Calculated properties

Q: What does BEEF-vdW give for Be$_{4}$FeSi (beryllium iron silicide) [F$\bar{4}$3m] (remark: without LO-TO splitting)?
A: The highest phonon wavenumber at q = 0 (without LO–TO splitting) is 943 cm-1.

Q: What does SevenNet-l3i5 (machine-learned potential) give for Sn$_{7}$S$_{2}$SeTe$_{4}$ [R3m] (remark: without LO-TO splitting)?
A: The highest phonon wavenumber at q = 0 (without LO–TO splitting) is 189 cm-1.

Q: What does PET-OMat-S (machine-learned potential) give for Pd4In3Sn3 [P2/c] (remark: without LO-TO splitting)?
A: The highest phonon wavenumber at q = 0 (without LO–TO splitting) is 171 cm-1.

Task: estimate the DFT (PBEsol) result for Ca$_{2}$GaTaO$_{6}$ (calcium gallium tantalum oxide) [I4/m] (remark: without LO-TO splitting).
Answer: highest phonon wavenumber at q = 0 (without LO–TO splitting) 848 cm-1

Task: estimate the DFT (r2SCAN) result for NiRhTe (nickel rhodium telluride) [F$\bar{4}$3m] (remark: without LO-TO splitting).
Answer: highest phonon wavenumber at q = 0 (without LO–TO splitting) 223 cm-1

Q: What does PET-MAD-S 1.6 (machine-learned potential) give for SrMg$_{2}$Au$_{2}$Si$_{2}$ (strontium magnesium gold silicide) [R$\bar{3}$m] (remark: without LO-TO splitting)?
A: The highest phonon wavenumber at q = 0 (without LO–TO splitting) is 285 cm-1.

Task: estimate the DFT (r2SCAN) result for ScGa$_{3}$C$_{3}$ (scandium gallium carbide) [P6$_{3}$/mmc] (remark: without LO-TO splitting).
Answer: highest phonon wavenumber at q = 0 (without LO–TO splitting) 700 cm-1

Q: What does rVV10 give for CH$_{6}$F$_{6}$N$_{3}$As [R$\bar{3}$m] (remark: without LO-TO splitting)?
A: The highest phonon wavenumber at q = 0 (without LO–TO splitting) is 3568 cm-1.

Q: What does Stillinger-Weber (force field) give for Cd2Zn3STe4 [R3m] (remark: without LO-TO splitting)?
A: The highest phonon wavenumber at q = 0 (without LO–TO splitting) is 387 cm-1.

Task: estimate the DFT (PBEsol) result for CoAgSb6 [R-3] (remark: without LO-TO splitting).
Answer: highest phonon wavenumber at q = 0 (without LO–TO splitting) 229 cm-1

Task: estimate the MACE-MPA-0 (machine-learned potential) result for Rb$_{2}$K$_{2}$Zn$_{2}$SnSi [Amm2] (remark: without LO-TO splitting).
Answer: highest phonon wavenumber at q = 0 (without LO–TO splitting) 306 cm-1

Task: estimate the rev-vdW-DF2 result for Cl [Cmce] (under an applied pressure of 3 GPa) (remark: without LO-TO splitting).
Answer: highest phonon wavenumber at q = 0 (without LO–TO splitting) 444 cm-1
Experiment gives Cl (Cmce) at ambient pressure a highest zone-centre phonon of 539 cm⁻¹ (Raman spectroscopy).